{"formula": "rocksalt niobium monocarbide", "xc": "rev-vdW-DF2", "cell volume per atom [Å^3/atom]": 11.2, "observed": "volume 11.16 Å³/atom (diffraction)"}
{"formula": "Ni3Cu3Sn2", "sg": "Pm", "case": "under uniaxial strain of +2% in the [100] direction", "xc": "DFT (r2SCAN)", "theoretical bandgap [eV]": 0.00}
{"formula": "In2AlBP4", "sg": "Cm", "xc": "HSE06@PBE", "theoretical bandgap [eV]": 0.89}
{"formula": "MnZn2Ta2O8", "sg": "C2/c", "xc": "PBE+U", "formation energy per atom [eV/atom]": -2.68}
{"formula": "2H-silicon carbide", "sg": "P63mc", "case": "initial structure: wurtzite", "xc": "DFT (PBE)", "theoretical bandgap [eV]": 2.27, "observed": "band gap 3.2 eV (2H)"}
{"formula": "zinc telluride", "sg": "P6422", "case": "biaxially strained by +1.5% in the (0001) plane", "xc": "bond-order (force field)", "remark": "doubtful: it relaxed to a cell whose proportions differ from the given one's by over 8%", "wavenumber of the lowest-lying optical phonon at the Brillouin zone centre (negative if imaginary) [cm^-1]": 40.39}
{"formula": "brookite titanium dioxide", "case": "(010) plane strained biaxially by +1.6%, remaining dimensions unchanged", "xc": "GFN1-xTB (tight binding)", "remark": "doubtful", "me* [m_0]": 2.94, "observed": "unstrained TiO2 (anatase, I41/amd): electron mass 1 m_e (approximate)"}
{"formula": "VSnS4", "case": "nanosheet, ε_biax = -1% in plane", "xc": "DFT (r2SCAN)", "net magnetization [Bohr magnetons per atom]": 0.16}
{"formula": "CsBi2", "sg": "Fd-3m", "xc": "DFT (LDA)", "formation energy per atom [eV/atom]": -0.44}
{"formula": "Zn2NCl", "sg": "P3m1", "case": "biaxially strained by -1% in the (0001) plane", "xc": "PET-MAD-S 1.6+D3(BJ) (machine-learned potential)", "remark": "without LO-TO splitting", "highest phonon wavenumber at q = 0 (without LO–TO splitting) [cm^-1]": 636}
{"formula": "ordered In2S1.5Te1.5", "sg": "Cm", "xc": "PBE+D3(BJ)", "cell volume per atom [Å^3/atom]": 27.1}
{"formula": "In3Ga3Al2N8", "sg": "Cm", "case": "+1.5% biaxial strain in the (100) plane", "xc": "DFT (PBE)", "maximum first-shell N–neighbour separation r_max [Å]": 2.206, "strain perpendicular to the (100) plane [%]": -0.826}
{"formula": "PbFI", "case": "nanosheet, ε_biax = +0.75% in plane", "xc": "DFT (PBE)", "strain energy per atom [meV per atom]": 0.388, "mean in-plane stress (σxx + σyy)/2 (negative in compression) [N/m]": 0.412}
{"formula": "TiVW2N2", "sg": "C2221", "xc": "DFT (r2SCAN)", "electronic DOS in a window of about ±0.4 eV centered on the Fermi energy [states/eV per atom]": 0.408}
{"formula": "filled skutterudite LaFe4Sb12", "case": "biaxially strained by +2.25% in the (111) plane", "xc": "DFT (PBEsol)", "electronic DOS in a window of about ±0.4 eV centered on the Fermi energy [states/eV per atom]": 0.370, "degree of spin polarisation around EF [%]": -35.20, "largest atomic spin magnetic moment [Bohr magnetons]": 0.273, "strain energy per atom [meV per atom]": 11.77, "mean in-plane stress σ∥ (positive = tensile) [GPa]": 3.730}
{"formula": "H2CdO2", "case": "nanosheet, ε_biax = -2% in plane", "xc": "PBEsol+SOC", "electron affinity χ [eV]": 2.02}
{"formula": "Ba2InPO6", "sg": "P4/mmm", "xc": "DFT (PBEsol)", "wavenumber of the lowest-lying optical phonon at the Brillouin zone centre (negative if imaginary) [cm^-1]": -617.8}
{"formula": "ordered InP0.4As0.6", "sg": "C2", "xc": "PET-OMat-S+D3(BJ) (machine-learned potential)", "cell volume per atom [Å^3/atom]": 27.3}
{"formula": "GaB2As3", "sg": "Imm2", "case": "biaxially strained by +0.5% in the (001) plane", "xc": "DFT (PBE)", "cell length a [Å]": 3.607, "lattice constant b [Å]": 10.89, "lattice constant c [Å]": 5.158, "theoretical density [g/cm3]": 5.183, "mean NN distance [Å]": 2.157, "shortest B–neighbor distance in the first coordination shell [Å]": 2.107}
{"formula": "LuBa2Cu3O6", "sg": "P4/mmm", "case": "biaxially strained by -1% in the (110) plane", "xc": "DFT (PBEsol)", "cell volume per atom [Å^3/atom]": 14.0, "observed": "unstrained LuBa2Cu3O6 (P4/mmm): volume 14.55 Å³/atom (diffraction)"}
{"formula": "yttrium platinum bismuthide", "sg": "F-43m", "case": "under uniaxial strain of +1.6% in the [001] direction", "xc": "DFT (r2SCAN)", "cell volume per atom [Å^3/atom]": 25.2}
{"formula": "MnP-type nickel monosilicide", "sg": "Pnma", "case": "under uniaxial strain of -1.2% in the [001] direction", "xc": "DFT (r2SCAN)", "cell volume per atom [Å^3/atom]": 11.8, "observed": "unstrained NiSi (Pnma): volume 12.15 Å³/atom (diffraction)"}
{"formula": "LiBiZr2O6", "sg": "Pmm2", "xc": "HSE06@PBE", "theoretical minimum vertical band gap [eV]": 4.172}
{"formula": "ReWMo2S8", "sg": "P-6m2", "xc": "GFN1-xTB (tight binding)", "remark": "doubtful: it relaxed to a cell whose proportions differ from the given one's by over 8%", "C33 [GPa]": 82.00, "C44 [GPa]": 5.98}
{"formula": "BaCaHfZrO6", "sg": "Pmmm", "case": "pressure: 6 GPa", "xc": "DFT (PBEsol)", "cell length a [Å]": 4.078, "lattice constant b [Å]": 5.773, "lattice constant c [Å]": 5.779, "theoretical density [g/cm3]": 6.629, "mean NN distance [Å]": 2.202, "shortest Hf–neighbor distance in the first coordination shell [Å]": 2.033}
{"formula": "V4C", "sg": "Pm-3m", "xc": "PET-MAD-S 1.6 (machine-learned potential)", "remark": "without LO-TO splitting", "highest phonon wavenumber at q = 0 (without LO–TO splitting) [cm^-1]": 737}
{"formula": "Hg2AsBr", "sg": "R-3m", "xc": "DFT (PBE)", "remark": "without LO-TO splitting", "highest phonon wavenumber at q = 0 (without LO–TO splitting) [cm^-1]": 113}
{"formula": "ordered W0.25Mo0.75Te2", "sg": "Imm2", "case": "pressure: 6 GPa", "xc": "DFT (r2SCAN)", "theoretical minimum vertical band gap [eV]": 1.016}
{"formula": "ordered Sc0.25Ga0.75N", "sg": "P-6m2", "case": "pressure: 6 GPa", "xc": "HSEsol", "theoretical bandgap [eV]": 2.30}
{"formula": "sodium selenide", "sg": "P63/mmc", "case": "pressure: 0.5 GPa", "xc": "HSE06@PBE", "theoretical bandgap [eV]": 1.96}
{"formula": "cadmium telluride", "case": "biaxially strained by +1% in the (110) plane", "xc": "GW (G0W0@PBE)", "theoretical bandgap [eV]": 1.35, "observed": "unstrained CdTe (F-43m): band gap 1.5 eV (bulk)"}
{"formula": "ordered Hf0.5Ti0.5N", "sg": "P4/mmm", "case": "[100], [001] shear strain component = +3.6%", "xc": "DFT (r2SCAN)", "electronic DOS in a window of about ±0.2 eV centered on the Fermi energy [states/eV per atom]": 0.398, "⟨vF⟩ [10⁵ m/s]": 7.495, "strain energy per atom [meV per atom]": 6.385, "τ [GPa]": 5.346}